DFT results

crystal & symmetry & case & experiment & functional & remark & volume [Å³ per atom] \\
\hline
RhTa5 & No. 123 & (001) in-plane biaxial strain of -2% & - & HSE12 & - & 17.0 \\
Cd3S4SeZn2 & No. 160 & - & - & SG4 & - & 23.1 \\
As2Cu3O8 & No. 2 & - & As2Cu3O8 (P21/c): volume = 11.85 Å³/atom (diffraction) & DFT-PBEsol & not the ground state & 11.9 \\
Zr4C2TeSe & P-6m2 & - & - & N12 & - & 16.5 \\
WRuSiGe3 & Cm & - & - & PET-OMAD-S (machine-learned potential) & - & 14.3 \\
Zr3Pt2RuZn3 & P-62m & - & - & DFT-r2SCAN & - & 17.1 \\
HfSeS & P-3m1 & 4 + 4 superlattice & - & PET-OMAD-S+D3(BJ) (machine-learned potential) & - & 21.3 \\
CsRbTeF6 & P3 & - & - & OFR2 & - & 18.2 \\